Computed values

* rutile SnO2 (P42/mnm), +2.25% biaxial strain in the (001) plane: DFT-LDA cell volume per atom 12.1 Å3/atom; vs observed: unstrained SnO2 (P42/mnm): volume 11.91 Å³/atom (diffraction)
* WC-type MoC, -1.5% uniaxial strain parallel to [11$\bar{2}$0]: GGA-PBE cell volume per atom 10.3 Å3/atom